Calculated properties

[PBEsol] B2PSb (R3m), +1% biaxial strain in the (0001) plane: polycrystalline shear modulus in the Voigt-Reuss-Hill approximation = 106.4 GPa, VRH-averaged elastic modulus E = 246.5 GPa, elastic stiffness c11 = 262.4 GPa, elastic stiffness c12 = 47.20 GPa, elastic stiffness c13 = 38.48 GPa
[PBEsol] ZnTe (F-43m): polycrystalline shear modulus in the Voigt-Reuss-Hill approximation = 24.28 GPa, VRH-averaged elastic modulus E = 62.83 GPa, elastic stiffness c11 = 72.05 GPa, elastic stiffness c12 = 40.18 GPa, elastic stiffness c44 = 32.20 GPa, Poisson's ratio νH in the Hill approximation = 0.294; vs lab value: shear modulus 23.5 GPa, Young's modulus 61 GPa (literature aggregate value), C11 71.3 GPa (cubic), C12 40.7 GPa (300 K), C44 31.2 GPa (cubic), Poisson's ratio 0.31
[PBEsol] β-SnTe: polycrystalline shear modulus in the Voigt-Reuss-Hill approximation = 30.82 GPa, VRH-averaged elastic modulus E = 75.96 GPa, elastic stiffness c11 = 137.5 GPa, elastic stiffness c12 = 2.20 GPa, elastic stiffness c44 = 17.06 GPa, Poisson's ratio νH in the Hill approximation = 0.232; vs lab value: shear modulus 20.8 GPa (isotropic average of measured elastic constants), Young's modulus 51.2 GPa (ultrasonic pulse echo), C11 112.5 GPa (298 K), C12 7.5 GPa (298 K), C44 9.69 GPa (298 K), Poisson's ratio 0.267 (isotropic average of measured elastic constants)
[GFN1-xTB (tight binding)] Ga2AlP2As (P3m1): polycrystalline shear modulus in the Voigt-Reuss-Hill approximation = 32.10 GPa, VRH-averaged elastic modulus E = 81.78 GPa, elastic stiffness c11 = 109.6 GPa, elastic stiffness c12 = 41.86 GPa, elastic stiffness c13 = 30.67 GPa, elastic stiffness c33 = 116.8 GPa
[SevenNet-l3i5 (machine-learned potential)] Be1 Na2 O2 (I4/mmm, tetragonal): polycrystalline shear modulus in the Voigt-Reuss-Hill approximation = 22.69 GPa, VRH-averaged elastic modulus E = 58.74 GPa, elastic stiffness c11 = 79.49 GPa, elastic stiffness c12 = 17.15 GPa, elastic stiffness c13 = 24.05 GPa, elastic stiffness c33 = 163.9 GPa
[MACE-MPA-0 (machine-learned potential)] Al2 Ir1 Rh1 (P4/mmm, tetragonal): polycrystalline shear modulus in the Voigt-Reuss-Hill approximation = 108.1 GPa, VRH-averaged elastic modulus E = 280.5 GPa, elastic stiffness c11 = 352.4 GPa, elastic stiffness c12 = 169.0 GPa, elastic stiffness c13 = 175.0 GPa, elastic stiffness c33 = 332.3 GPa
[PET-OMAD-S (machine-learned potential)] Ga3AlP4 (R3m): polycrystalline shear modulus in the Voigt-Reuss-Hill approximation = 44.26 GPa, VRH-averaged elastic modulus E = 112.0 GPa, elastic stiffness c11 = 147.5 GPa, elastic stiffness c12 = 49.82 GPa, elastic stiffness c13 = 40.93 GPa, elastic stiffness c33 = 157.2 GPa
[PBEsol] β-PbF2, pressurized to 20 GPa: polycrystalline shear modulus in the Voigt-Reuss-Hill approximation = 16.99 GPa, VRH-averaged elastic modulus E = 49.26 GPa, elastic stiffness c11 = 188.9 GPa, elastic stiffness c12 = 150.8 GPa, elastic stiffness c44 = 15.71 GPa; vs lab value: PbF2 (cubic, Fm-3m) at ambient pressure: C11 88.8 GPa (single crystal, 300 K), C44 24.54 GPa (single crystal, 300 K); PbF2 (fluorite, Fm-3m) at ambient pressure: shear modulus 22.43 GPa (single crystal, 298 K, Hill average of single-crystal constants, resonance), C12 47.2 GPa (single crystal); PbF2 (β, Fm-3m) at ambient pressure: Young's modulus 60.6 GPa
[PET-OMAD-S (machine-learned potential)] Ge1 Mg1 N2 (P3m1, trigonal): polycrystalline shear modulus in the Voigt-Reuss-Hill approximation = 65.03 GPa, VRH-averaged elastic modulus E = 168.3 GPa, elastic stiffness c11 = 235.3 GPa, elastic stiffness c12 = 109.6 GPa, elastic stiffness c13 = 57.19 GPa, elastic stiffness c33 = 307.3 GPa
[PBEsol] wurtzite InN (P63mc), -3% biaxial strain in the (0001) plane: polycrystalline shear modulus in the Voigt-Reuss-Hill approximation = 52.05 GPa, VRH-averaged elastic modulus E = 140.8 GPa, elastic stiffness c11 = 234.2 GPa, elastic stiffness c12 = 131.4 GPa, elastic stiffness c13 = 105.5 GPa, elastic stiffness c33 = 279.7 GPa; vs lab value: InN (P63mc): C11 225 GPa (film, grazing-incidence inelastic x-ray scattering), C13 108 GPa (film, grazing-incidence inelastic x-ray scattering), C33 265 GPa (film, grazing-incidence inelastic x-ray scattering); unstrained InN (P63mc): C12 104 GPa (298 K)
[PBEsol] Br1 Cs1 (Pm-3m, cubic), lattice parameters set to CsCl values: polycrystalline shear modulus in the Voigt-Reuss-Hill approximation = 15.60 GPa, VRH-averaged elastic modulus E = 39.78 GPa, elastic stiffness c11 = 45.95 GPa, elastic stiffness c12 = 21.19 GPa, elastic stiffness c44 = 18.21 GPa; vs lab value: Br1 Cs1 (Pm-3m): C11 34.4 GPa (at 4.2 K, on a single crystal), C12 10.3 GPa (at 4.2 K, on a single crystal); unstrained Br1 Cs1 (CsCl structure, Pm-3m): Young's modulus 22.39 GPa (polycrystal, 298 K, Voigt-Reuss-Hill average of single-crystal constants, from single-crystal elastic constants); unstrained Br1 Cs1 (cubic, Pm-3m): shear modulus 8.8 GPa (293 K, polycrystal average from single-crystal data)
[PBEsol] ordered Sc0.5Al0.5N (P3m1, trigonal): polycrystalline shear modulus in the Voigt-Reuss-Hill approximation = 62.42 GPa, VRH-averaged elastic modulus E = 166.0 GPa, elastic stiffness c11 = 271.6 GPa, elastic stiffness c12 = 126.5 GPa, elastic stiffness c13 = 133.1 GPa
[PBEsol] Al2 As2 In1 N1 (I-4m2, tetragonal): polycrystalline shear modulus in the Voigt-Reuss-Hill approximation = 35.28 GPa, VRH-averaged elastic modulus E = 93.04 GPa, elastic stiffness c11 = 148.3 GPa, elastic stiffness c12 = 71.85 GPa, elastic stiffness c13 = 65.74 GPa, elastic stiffness c33 = 92.55 GPa
[MACE-MPA-0 (machine-learned potential)] C1 Se3 Zn1 (R-3c, rhombohedral): polycrystalline shear modulus in the Voigt-Reuss-Hill approximation = 11.17 GPa, VRH-averaged elastic modulus E = 30.58 GPa, elastic stiffness c11 = 65.02 GPa, elastic stiffness c12 = 39.62 GPa, elastic stiffness c13 = 26.39 GPa, elastic stiffness c33 = 46.58 GPa
[PBEsol] rutile GeO2, under biaxial strain of +1% in the (001) plane: polycrystalline shear modulus in the Voigt-Reuss-Hill approximation = 128.9 GPa, VRH-averaged elastic modulus E = 320.8 GPa, elastic stiffness c11 = 265.8 GPa, elastic stiffness c12 = 143.1 GPa, elastic stiffness c13 = 155.0 GPa; vs lab value: unstrained GeO2 (P42/mnm): C13 187.4 GPa (single crystal, ultrasonics); unstrained GeO2 (rutile structure, P42/mnm): C11 337.2 GPa (298 K), C12 188.2 GPa (298 K); unstrained GeO2 (tetragonal, P42/mnm): shear modulus 150 GPa (isotropic average), Young's modulus 378 GPa (isotropic average)
[PBEsol] wurtzite HgTe (P63mc, hexagonal), lattice parameters set to CdTe values: polycrystalline shear modulus in the Voigt-Reuss-Hill approximation = 13.41 GPa, VRH-averaged elastic modulus E = 36.53 GPa, elastic stiffness c11 = 62.95 GPa, elastic stiffness c12 = 38.57 GPa, elastic stiffness c13 = 29.72 GPa, elastic stiffness c33 = 75.01 GPa; vs lab value: unstrained HgTe (F-43m): shear modulus 14.7 GPa, Young's modulus 39.4 GPa (290 K, Hill average from single-crystal stiffnesses)